Relaxed structures from a DFT study of Rh on Si's site in Si2ON2 (Cmc21)

They can include metastable forms and reference structures, such as a clean host or a free molecule. Learned potentials proposed many of the starting structures, and made any amorphous part.

A periodic cell (N32O16RhSi31, charge -3), relaxed in HSE06 with forces of up to 0.19 eV/Å left:
80
Lattice="8.8846 -5.5009 0 -8.8846 -5.5009 0 0 -5.5009 -9.712" pbc="T T T"
Si -2.91 -12.931 -9.706
Si -1.605 -10.154 -9.708
O 4.415 -12.501 -9.591
Si 7.494 -10.165 -9.571
O -4.482 -12.6 -9.491
O -0.016 -9.861 -9.501
N -2.511 -14.413 -8.967
N 2.568 -14.409 -8.956
N -1.985 -11.664 -8.958
N 1.908 -11.705 -8.985
N 6.91 -11.714 -8.987
N 2.538 -9.004 -8.998
N -2.545 -8.92 -8.975
N 1.791 -6.377 -8.957
O 8.484 -10.141 -8.161
Si -1.371 -6.119 -7.372
Si 1.577 -11.851 -7.308
Si -1.584 -11.799 -7.292
Si -5.996 -9.088 -7.349
Si 2.867 -9.075 -7.316
Si 6.019 -9.059 -7.289
Si -2.845 -8.987 -7.273
Si 1.558 -6.336 -7.319
O -0.012 -12.117 -7.064
O 4.439 -9.352 -7.069
O -4.407 -9.323 -6.968
O 0.046 -6.722 -6.801
N 1.968 -10.338 -6.555
N -2.4 -7.496 -6.565
N 2.471 -13.093 -6.537
N -2.485 -13.043 -6.519
N -6.849 -10.356 -6.533
N -1.936 -10.283 -6.541
N 2.519 -7.581 -6.548
N 6.772 -10.332 -6.434
Si 1.618 -10.197 -4.872
Si -1.549 -10.148 -4.867
Si -5.992 -7.453 -4.894
Si -2.819 -7.393 -4.916
Si 2.88 -7.431 -4.893
Si 1.591 -4.691 -4.902
Si 6.027 -7.393 -4.849
Si -1.59 -4.659 -4.847
O -4.412 -7.141 -4.663
O 0.006 -4.364 -4.669
O 0.035 -9.887 -4.646
O 4.451 -7.088 -4.623
N 1.979 -11.72 -4.156
N -1.971 -11.635 -4.092
N -6.381 -8.953 -4.118
N -2.43 -8.89 -4.099
N 2.533 -8.934 -4.149
N 6.425 -8.887 -4.079
N -1.964 -6.152 -4.071
N 1.952 -6.194 -4.118
Si -7.302 -6.33 -2.468
Si -2.821 -9.083 -2.418
Si 2.835 -9.096 -2.445
Si -1.59 -6.314 -2.417
Si 1.578 -6.337 -2.449
Si 7.331 -6.297 -2.412
Si 2.887 -3.583 -2.446
Si -2.879 -3.547 -2.425
O 0.003 -12.241 -2.323
O -4.414 -9.405 -2.234
O 4.437 -9.369 -2.221
O -0.009 -6.614 -2.198
N 1.885 -10.317 -1.855
N -6.384 -7.589 -1.703
N -2.501 -7.556 -1.664
N 2.481 -7.572 -1.708
N 6.4 -7.556 -1.68
N -1.973 -4.806 -1.666
N 1.952 -4.827 -1.696
N -1.9 -10.301 -1.639
Rh 0.886 -10.131 -0.115
Si 2.849 -7.475 -0.009
Si 1.57 -4.697 -0.018
Si -2.909 -1.891 -0.015
Si 2.805 -1.929 -0.004

A periodic cell (N32O16RhSi31, charge -1, net moment 2 μB), relaxed in DD-RSH-CAM:
80
Lattice="8.8846 -5.5009 0 -8.8846 -5.5009 0 0 -5.5009 -9.712" pbc="T T T"
Si -2.98 -12.879 -9.695
Si -1.565 -10.174 -9.687
Si -2.837 -7.404 -9.701
O 4.486 -12.564 -9.621
Si 7.166 -10.096 -9.593
O -4.541 -12.539 -9.55
O 0.02 -9.951 -9.493
O -0.308 -15.095 -9.06
N 1.98 -11.724 -8.971
N 2.541 -9.019 -8.975
N 1.763 -6.4 -8.977
N 2.655 -14.392 -8.948
N -2.026 -11.658 -8.927
N 6.872 -11.646 -8.901
N -2.442 -8.9 -8.925
N 6.137 -8.896 -8.926
Si 1.583 -11.878 -7.311
Si -1.572 -11.811 -7.277
Si -5.968 -9.104 -7.321
Si -2.841 -9.054 -7.256
Si 2.834 -9.099 -7.289
Si 1.527 -6.353 -7.323
Si 5.937 -9.028 -7.234
Si -1.595 -6.276 -7.25
O -0.003 -12.113 -7.107
O -4.394 -9.352 -6.997
O -0.042 -6.532 -6.959
O 4.389 -9.313 -6.931
N -6.859 -10.375 -6.561
N 2.472 -13.122 -6.532
N -2.471 -13.042 -6.494
N 1.964 -10.376 -6.547
N -1.929 -10.305 -6.499
N 6.845 -10.291 -6.495
N -2.461 -7.557 -6.492
N 2.407 -7.614 -6.535
Si 1.612 -10.229 -4.875
Si -6.007 -7.497 -4.887
Si 2.874 -7.466 -4.898
Si -1.565 -4.657 -4.857
Si 1.597 -4.735 -4.908
Si -1.536 -10.157 -4.834
Si -2.855 -7.417 -4.834
Si 6.036 -7.39 -4.828
O 4.449 -7.161 -4.667
O 0.022 -4.447 -4.698
O 0.043 -9.929 -4.631
O -4.438 -7.214 -4.637
N 1.978 -11.75 -4.155
N -6.399 -8.993 -4.121
N 2.534 -8.972 -4.143
N -2.398 -8.889 -4.055
N 6.507 -8.868 -4.072
N 1.973 -6.226 -4.117
N -2.008 -6.133 -4.069
N -1.982 -11.626 -4.044
Si 2.96 -9.089 -2.48
Si -7.231 -6.37 -2.479
Si 1.575 -6.376 -2.453
Si 2.874 -3.638 -2.456
Si -2.852 -9.051 -2.403
Si -1.585 -6.309 -2.411
Si 7.359 -6.259 -2.383
Si -2.769 -3.518 -2.416
O -4.423 -9.377 -2.257
O 4.543 -9.228 -2.256
O 0.056 -11.989 -2.233
O -0.012 -6.62 -2.247
N 2.223 -10.438 -1.814
N -6.446 -7.673 -1.696
N 2.458 -7.631 -1.692
N 1.989 -4.891 -1.682
N -1.954 -10.279 -1.593
N 6.535 -7.552 -1.626
N -2.506 -7.542 -1.637
N -1.94 -4.806 -1.643
Rh 1.319 -10.125 -0.148
Si 2.919 -7.453 -0.025
Si 1.599 -4.736 -0.013
Si 2.791 -1.975 -0.019

A periodic cell (N32O16RhSi31, charge -3), relaxed in DD-RSH-CAM with forces of up to 0.18 eV/Å left:
80
Lattice="8.8846 -5.5009 0 -8.8846 -5.5009 0 0 -5.5009 -9.712" pbc="T T T"
Si -2.918 -12.948 -9.709
Si -1.615 -10.174 -9.708
O 4.439 -12.527 -9.648
Si 7.473 -10.243 -9.574
O -4.495 -12.653 -9.523
O -0.025 -9.926 -9.535
N -2.485 -14.427 -8.973
N 1.956 -11.678 -8.967
N 6.869 -11.743 -8.963
N 2.489 -8.975 -8.98
N -2.52 -8.931 -8.959
N 1.757 -6.357 -8.964
N 2.622 -14.357 -8.923
N -2.015 -11.673 -8.948
O 8.461 -10.187 -8.199
Si -1.378 -6.113 -7.369
Si -1.579 -11.795 -7.291
Si 1.592 -11.834 -7.302
Si -5.977 -9.057 -7.336
Si 2.87 -9.059 -7.313
Si 6.031 -9.06 -7.295
Si -2.839 -8.984 -7.262
Si 1.554 -6.311 -7.314
O -0.001 -12.053 -7.104
O 4.447 -9.291 -7.109
O -4.395 -9.279 -6.966
O 0.046 -6.682 -6.819
N -2.45 -13.055 -6.517
N 2.449 -13.083 -6.509
N -6.828 -10.343 -6.527
N -1.957 -10.294 -6.529
N 2.003 -10.331 -6.539
N 2.5 -7.571 -6.546
N -2.379 -7.505 -6.544
N 6.767 -10.331 -6.429
Si -1.554 -10.161 -4.864
Si 1.618 -10.201 -4.866
Si -5.994 -7.452 -4.878
Si -2.819 -7.408 -4.907
Si 2.874 -7.435 -4.891
Si 6.029 -7.409 -4.856
Si 1.595 -4.692 -4.9
Si -1.587 -4.671 -4.846
O 0.031 -9.95 -4.677
O -4.41 -7.197 -4.677
O 4.452 -7.155 -4.662
O 0.008 -4.421 -4.688
N 2.013 -11.703 -4.135
N -2.006 -11.636 -4.089
N -6.406 -8.944 -4.102
N -2.404 -8.892 -4.082
N 2.488 -8.919 -4.13
N 6.45 -8.891 -4.075
N -1.991 -6.152 -4.063
N 1.983 -6.182 -4.106
Si -7.313 -6.312 -2.459
O -0.002 -12.202 -2.39
Si -2.82 -9.082 -2.412
Si 2.828 -9.085 -2.431
Si -1.593 -6.308 -2.416
Si 1.583 -6.323 -2.443
Si 7.332 -6.301 -2.422
Si 2.882 -3.569 -2.439
Si -2.878 -3.544 -2.429
O -4.415 -9.344 -2.254
O 4.435 -9.304 -2.255
O -0.009 -6.557 -2.231
N 1.914 -10.324 -1.82
N -6.425 -7.589 -1.693
N -2.473 -7.566 -1.657
N 2.444 -7.573 -1.686
N 6.436 -7.569 -1.674
N -2.007 -4.817 -1.659
N 1.979 -4.826 -1.681
N -1.913 -10.313 -1.631
Rh 0.865 -10.174 -0.104
Si 2.875 -7.458 0
Si 1.568 -4.696 -0.013
Si -2.902 -1.923 -0.02
Si 2.782 -1.92 -0.008

A periodic cell (N32O16RhSi31, charge -3, net moment 2 μB), relaxed in DD-RSH-CAM:
80
Lattice="8.8846 -5.5009 0 -8.8846 -5.5009 0 0 -5.5009 -9.712" pbc="T T T"
Si 2.836 -12.995 -9.71
Si 2.816 -7.429 -9.709
O -4.469 -12.641 -9.557
O 4.413 -12.616 -9.596
Si 7.413 -10.175 -9.575
O -0.003 -9.913 -9.534
N -2.524 -14.401 -8.96
N -1.995 -11.662 -8.951
N 1.947 -11.694 -8.97
N 6.852 -11.715 -8.985
N 2.522 -8.995 -8.979
N -2.492 -8.923 -8.963
N 2.496 -14.396 -8.923
N 1.889 -6.346 -8.912
O 8.417 -10.171 -8.224
Si -1.371 -6.095 -7.394
Si -1.58 -11.788 -7.289
Si 1.585 -11.847 -7.303
Si -6.004 -9.082 -7.339
Si 2.869 -9.072 -7.303
Si -2.836 -8.978 -7.274
Si 6.019 -9.047 -7.278
Si 1.587 -6.335 -7.302
O -0.006 -12.062 -7.09
O 4.443 -9.298 -7.074
O -4.405 -9.273 -7.03
O 0.053 -6.677 -6.866
N -2.38 -7.499 -6.554
N 2.449 -13.098 -6.519
N -2.46 -13.041 -6.513
N -6.825 -10.359 -6.508
N -1.96 -10.288 -6.529
N 1.998 -10.347 -6.541
N 2.494 -7.597 -6.518
N 6.773 -10.323 -6.434
Si -1.55 -10.153 -4.865
Si 1.618 -10.207 -4.865
Si -5.997 -7.465 -4.886
Si -2.82 -7.401 -4.917
Si 2.883 -7.446 -4.878
Si 1.596 -4.704 -4.887
Si 6.034 -7.401 -4.848
Si -1.587 -4.669 -4.849
O 0.034 -9.935 -4.675
O -4.415 -7.198 -4.687
O 0.008 -4.429 -4.684
O 4.458 -7.145 -4.644
N 1.987 -11.727 -4.149
N -1.989 -11.632 -4.086
N -6.407 -8.951 -4.101
N -2.407 -8.886 -4.091
N 2.515 -8.937 -4.139
N 6.455 -8.885 -4.074
N 1.984 -6.194 -4.1
N -1.995 -6.146 -4.067
Si -7.306 -6.319 -2.468
Si -2.825 -9.067 -2.421
Si 2.833 -9.093 -2.443
Si -1.585 -6.302 -2.423
Si 1.588 -6.329 -2.44
Si 7.316 -6.29 -2.41
Si 2.879 -3.567 -2.438
Si -2.876 -3.543 -2.429
O -0.007 -12.159 -2.308
O -4.417 -9.326 -2.265
O 4.44 -9.31 -2.25
O -0.003 -6.549 -2.235
N 1.909 -10.322 -1.868
N -6.429 -7.593 -1.685
N -2.46 -7.559 -1.661
N 2.45 -7.582 -1.689
N 6.416 -7.562 -1.675
N -1.991 -4.808 -1.661
N 1.991 -4.834 -1.679
N -1.951 -10.308 -1.632
Rh 0.887 -10.156 -0.104
Si -2.902 -7.425 -0.005
Si -1.591 -4.664 0.001
Si 1.586 -4.702 -0.011
Si -2.909 -1.923 -0.016

A periodic cell (N32O16RhSi31, charge -2, net moment 3 μB), relaxed in DD-RSH-CAM with forces of up to 0.21 eV/Å left:
80
Lattice="8.8846 -5.5009 0 -8.8846 -5.5009 0 0 -5.5009 -9.712" pbc="T T T"
Si -3.006 -12.9 -9.707
Si -1.577 -10.189 -9.69
Si 1.6 -10.244 -9.704
Si -2.822 -7.389 -9.706
O -4.552 -12.511 -9.591
O 4.523 -12.467 -9.622
Si 7.123 -10.063 -9.64
O 0.01 -9.969 -9.484
O -0.441 -14.854 -9.223
N 1.987 -11.734 -8.958
N 2.549 -9.034 -8.961
N -2.036 -11.68 -8.936
N 6.931 -11.639 -8.924
N -6.043 -8.868 -8.903
N -2.453 -8.903 -8.928
N 6.002 -8.936 -8.949
N 1.801 -6.437 -8.903
Si 1.585 -11.887 -7.299
Si -1.569 -11.832 -7.289
Si -5.909 -9.093 -7.288
Si 2.816 -9.101 -7.267
Si 5.899 -9.043 -7.251
Si -1.569 -6.262 -7.264
Si 1.554 -6.349 -7.295
Si -2.82 -9.054 -7.25
O -0.003 -12.142 -7.11
O -4.351 -9.355 -6.887
O 4.367 -9.328 -6.878
O -0.026 -6.493 -6.926
N -2.486 -13.056 -6.512
N 2.478 -13.12 -6.515
N -6.826 -10.366 -6.534
N 1.939 -10.378 -6.535
N -1.902 -10.315 -6.517
N 6.834 -10.29 -6.507
N 2.399 -7.622 -6.501
N -2.435 -7.55 -6.504
Si 1.608 -10.229 -4.851
Si -6.02 -7.49 -4.873
Si 2.869 -7.465 -4.879
Si -1.573 -4.663 -4.865
Si 1.598 -4.728 -4.895
Si -1.538 -10.172 -4.844
Si -2.859 -7.42 -4.849
Si 6.023 -7.406 -4.844
O 4.446 -7.15 -4.664
O 0.014 -4.444 -4.706
O 0.032 -9.926 -4.621
O -4.439 -7.207 -4.645
N 1.949 -11.765 -4.164
N -1.996 -11.643 -4.072
N -6.418 -8.981 -4.102
N 2.534 -8.961 -4.146
N -2.418 -8.902 -4.081
N 6.481 -8.886 -4.078
N 1.974 -6.216 -4.098
N -2.004 -6.144 -4.074
Si 2.907 -9.106 -2.467
Si -7.287 -6.342 -2.475
Si -2.88 -9.062 -2.429
Si 1.587 -6.373 -2.431
Si -1.583 -6.325 -2.412
Si 7.324 -6.284 -2.403
Si 2.84 -3.608 -2.435
Si -2.812 -3.544 -2.418
O 0.002 -12.077 -2.275
O -4.455 -9.349 -2.269
O 4.507 -9.281 -2.255
O -0.007 -6.616 -2.244
N 2.06 -10.383 -1.912
N -6.48 -7.647 -1.681
N 2.499 -7.604 -1.68
N 1.974 -4.877 -1.665
N -2.029 -10.315 -1.63
N -2.508 -7.564 -1.649
N 6.499 -7.576 -1.641
N -1.955 -4.822 -1.646
Rh 1.34 -10.061 -0.01
Si 2.971 -7.446 -0.005
Si 2.777 -1.968 -0.001

A periodic cell (N32O16RhSi31, charge -2, net moment 3 μB), relaxed in HSE06 with forces of up to 0.14 eV/Å left:
80
Lattice="8.8846 -5.5009 0 -8.8846 -5.5009 0 0 -5.5009 -9.712" pbc="T T T"
Si -3.01 -12.89 -9.71
Si -1.573 -10.176 -9.692
Si 1.599 -10.238 -9.708
Si -2.828 -7.372 -9.707
O -4.553 -12.45 -9.556
O 4.517 -12.404 -9.59
Si 7.148 -10.045 -9.642
O 0.014 -9.906 -9.446
O -0.444 -14.778 -9.189
N 1.956 -11.748 -8.97
N 2.583 -9.037 -8.975
N 5.982 -8.94 -8.961
N -2.008 -11.684 -8.948
N 6.975 -11.634 -8.938
N -6.01 -8.899 -8.934
N -2.485 -8.902 -8.939
N 1.757 -6.436 -8.935
Si 1.58 -11.899 -7.301
Si -1.565 -11.841 -7.292
Si -5.907 -9.113 -7.304
Si -2.829 -9.065 -7.254
Si 2.824 -9.111 -7.274
Si 5.897 -9.054 -7.256
Si 1.547 -6.355 -7.311
Si -1.565 -6.272 -7.266
O -0.005 -12.208 -7.07
O -4.354 -9.427 -6.862
O -0.027 -6.561 -6.888
O 4.37 -9.397 -6.849
N -6.858 -10.362 -6.552
N 2.513 -13.119 -6.534
N -2.52 -13.05 -6.525
N 1.906 -10.372 -6.548
N -1.866 -10.307 -6.533
N 6.866 -10.283 -6.52
N 2.439 -7.612 -6.521
N -2.478 -7.542 -6.52
Si 1.603 -10.221 -4.851
Si -6.019 -7.485 -4.877
Si 2.873 -7.457 -4.882
Si -2.867 -7.41 -4.852
Si -1.57 -4.653 -4.867
Si 1.597 -4.724 -4.902
Si -1.531 -10.159 -4.849
Si 6.018 -7.395 -4.846
O 0.017 -4.382 -4.674
O 0.035 -9.853 -4.587
O -4.446 -7.14 -4.607
O 4.443 -7.084 -4.629
N 1.911 -11.774 -4.174
N 2.569 -8.971 -4.158
N -1.961 -11.646 -4.084
N -6.384 -8.992 -4.117
N -2.45 -8.908 -4.093
N 6.445 -8.89 -4.088
N 1.941 -6.224 -4.111
N -1.973 -6.149 -4.085
Si 2.905 -9.115 -2.462
Si -7.294 -6.352 -2.47
Si -2.878 -9.07 -2.428
Si 1.583 -6.383 -2.434
Si -1.578 -6.332 -2.414
Si 7.334 -6.292 -2.406
Si -2.82 -3.552 -2.417
Si 2.849 -3.619 -2.441
O 0.004 -12.154 -2.242
O -4.448 -9.417 -2.236
O 4.502 -9.353 -2.213
O -0.007 -6.683 -2.212
N 2.009 -10.371 -1.906
N -6.438 -7.641 -1.695
N -2.535 -7.556 -1.66
N 2.533 -7.595 -1.695
N 6.463 -7.566 -1.653
N 1.942 -4.871 -1.68
N -1.921 -4.814 -1.658
N -1.977 -10.302 -1.639
Rh 1.306 -10.04 -0.005
Si 2.973 -7.446 -0.012
Si 2.78 -1.956 -0.005
